Computed values

We ran r2SCAN on cubic ordered Hf₀.₅Zr₀.₅Mo₂ [No. 216] and found that its shear modulus is 66 GPa and its Young's modulus is 179 GPa. We ran r2SCAN on thiogallate-type cadmium aluminum selenide and found that its net moment is 0.00 μB per atom. We ran HSE06 on monoclinic LiTa₃O₈ [No. 15] and found that its calculated least direct gap is 5.11 eV, its density is 8.16 g/cm³ and its energy above competing phases is -5 meV/atom. When rhombohedral Fe₇Co [No. 166] is calculated with r2SCAN, the energy of formation is -0.06 eV per atom. When rhombohedral Ca₂Al₃Ge [No. 166] is calculated with r2SCAN+rVV10, the net moment is 0.00 μB per atom. We ran r2SCAN with the gap of HSE06, with independent particles on tetragonal Sr₂GaTaO₆ (strontium gallium tantalate) [No. 87] and found that its highest principal long-wave refractive index is 2.00 and its energy of the single oscillator that stands for its dispersion is 10.0 eV. We ran r2SCAN on the (110) surface of BaSrAuSi3 [Fmmm] and found that its surface energy is 0.80 J/m². We ran r2SCAN+U on orthorhombic BeGa₂O₄ [No. 62] and found that its volume is 9.0 Å³ per atom. When tetragonal Ga₂SbSe₄ [No. 126] is calculated with r2SCAN's bands fitted to HSE06's (with spin-orbit coupling), the band gap of the bands used, in HSE06 with spin-orbit coupling is 2.30 eV. We ran r2SCAN+rVV10 on hexagonal AlSe (aluminum monoselenide) [No. 194] and found that its lattice thermal conductivity along a at 300 K by the Boltzmann equation in r2SCAN is 35.16 W/(m K), its lattice thermal conductivity along b at 300 K by the Boltzmann equation in r2SCAN is 35.16 W/(m K), its lattice thermal conductivity along c at 300 K by the Boltzmann equation in r2SCAN is 1.99 W/(m K), its free path beyond which half of the heat is carried at 300 K by the Boltzmann equation in r2SCAN is 99.3 nm, its mean lattice thermal conductivity with one isotope of each element at 300 K by the Boltzmann equation in r2SCAN is 27.62 W/(m K) and its share of the heat-carrying phonons' scattering that is by four-phonon collisions at 300 K by the Boltzmann equation in r2SCAN is 11.0 %. We ran Meep, on r2SCAN with the gap of HSE06 on triclinic Cs₂U₃O₈(TeO₃)₂ [No. 2] and found that its wire-grid extinction ratio at 248 nm is 8.3 dB and its wire-grid transmittance at 248 nm is 70 %. When monoclinic LiCrBr₄ [No. 13] (temperature: 300, mass of: Li, mass: 52.0) is calculated with Boltzmann equation in r2SCAN+rVV10, with Li's mass set to 52 (remark: without scattering by spins), the mean lattice thermal conductivity at 300 K by the Boltzmann equation in r2SCAN, with one element's mass changed is 1.39 W/(m K), the lattice thermal conductivity in its best direction at 300 K by the Boltzmann equation in r2SCAN, with one element's mass changed is 2.18 W/(m K), the lattice thermal conductivity in its worst direction at 300 K by the Boltzmann equation in r2SCAN, with one element's mass changed is 0.55 W/(m K), the ratio of the best direction's lattice thermal conductivity to the worst's at 300 K by the Boltzmann equation in r2SCAN, with one element's mass changed is 3.96, the mean lattice thermal conductivity with one isotope of each element at 300 K by the Boltzmann equation in r2SCAN, with one element's mass changed is 1.40 W/(m K) and the lattice thermal conductivity along a at 300 K by the Boltzmann equation in r2SCAN, with one element's mass changed is 0.55 W/(m K). We ran r2SCAN on orthorhombic HoAlO₃ (holmium aluminate) [No. 62] and found that its volume is 10.1 Å³ per atom. In the lab, HoAlO3 (Pnma) shows a volume of 10.16 Å³/atom (diffraction). When hexagonal CaGa₉ZrO₁₅(BO₃) [No. 176] is calculated with Boltzmann equation in r2SCAN, the share of the lattice thermal conductivity that is tunnelling between modes at 300 K by the Boltzmann equation in r2SCAN is 30.12 %, the ratio of the best direction's lattice thermal conductivity to the worst's at 300 K by the Boltzmann equation in r2SCAN is 1.43, the lattice thermal conductivity in its worst direction at 300 K by the Boltzmann equation in r2SCAN is 2.59 W/(m K), the mean width of the phonons, as a share of their frequency, in r2SCAN at 300 K is 2.8 % and the mean lattice thermal conductivity in r2SCAN at 300 K is 2.96 W/(m K). We ran r2SCAN on rhombohedral YSc(BO₃)₂ [No. 148] and found that its density is 3.83 g/cm³, its energy above competing phases is 11 meV/atom and its cohesive energy is 7.07 eV/atom. When tetragonal HfSiO₄ (hafnium silicate) [No. 141] (temperature: 300, grain: 20, mass of: Hf, mass: 28.1) is calculated with Boltzmann equation in the hybrid HSE06, with Hf's mass set to 28.1, the mean lattice thermal conductivity in grains of 20 nm at 300 K by the Boltzmann equation in HSE06, with one element's mass changed is 11.16 W/(m K). We ran G0W0 from HSE06 with spin-orbit coupling on tetragonal Ga₂SiTe [No. 122] and found that its inversion energy by G0W0 (negative if inverted) is 1.70 eV and its margin of the class by G0W0 is 1.70 eV. We ran r2SCAN on a (110)-oriented surface of tetragonal Ca₂PdGa₇ [No. 115] and found that its work function is 3.86 eV. When monoclinic ZrTe₃ (zirconium tritelluride) [No. 11] is calculated with r2SCAN+rVV10, the net moment is 0.00 μB per atom. When orthorhombic Au₂GeO₃ [No. 36] is calculated with r2SCAN, the density is 8.54 g/cm³, the energy above competing phases is 262 meV/atom and the cohesive energy is 3.89 eV/atom. When MgCdZn2Te4 [I-4] is calculated with r2SCAN+rVV10, the bulk modulus is 46 GPa. When a (31̄2̄1)-oriented surface of rhombohedral Zn₂GeO₄ (zinc germanate) [No. 148] is calculated with r2SCAN, the surface energy is 1.12 J/m². We ran HSE06 on CdZnGe2P4 [P21212] and found that its calculated band gap is 1.97 eV. When orthorhombic BaPdSn [No. 62] (start: r²SCAN) is calculated with G0W0 from r2SCAN, the lifetime of electrons at 2 eV by G0W0 is 8.4 fs, the inelastic mean free path of electrons at 2 eV by G0W0 is 2.1 nm, the lifetime of holes at 2 eV by G0W0 is 6.9 fs, the inelastic mean free path of holes at 2 eV by G0W0 is 1.7 nm and the inelastic mean free path of electrons at 5 eV by G0W0 is 0.8 nm. When KPbPS4 [Pnma] is calculated with r2SCAN+rVV10, the density is 3.77 g/cm³, the energy above competing phases is -30 meV/atom and the cohesive energy is 3.66 eV/atom. Experiment gives KPbPS4 (orthorhombic) a density of 3.665 g/cm³ (single crystal, calculated from lattice parameters, X-ray). We ran r2SCAN on Y5GaS4 [I4/m] and found that its density is 4.82 g/cm³, its energy above competing phases is -2 meV/atom, its cohesive energy is 5.52 eV/atom and its states at Fermi level is 0.29 per eV per atom. When monoclinic Li₂US₃ [No. 12] is calculated with r2SCAN (remark: the magnetic order is undecided), the net moment is 0.33 μB per atom. When rhombohedral ZnInGaO₄ (indium gallium zinc oxide) [No. 160] is calculated with r2SCANh, of the electrons alone, at long wavelengths, the birefringence is 0.017 and the refractive index is 1.959. We ran r2SCAN+rVV10 on tetragonal BaMgCl₄ [No. 88] and found that its energy of formation is -2.59 eV per atom. We ran r2SCAN+U on CuMnVO4 [Cmcm] and found that its bulk modulus is 122 GPa. When RbPt4Sn12 [Im-3] (temperature: 300) is calculated with PET-MAD, anharmonic (SCPH), static frequency at 300 K, on a structure that the potential relaxed and DFT didn't, the static frequency of the lowest optical mode at Γ at 300 K by SCPH in a learned potential is 48 cm⁻¹. We ran r2SCAN on monoclinic Ca₃ZnO₄ [No. 8] and found that its shear modulus is 30 GPa and its Young's modulus is 82 GPa.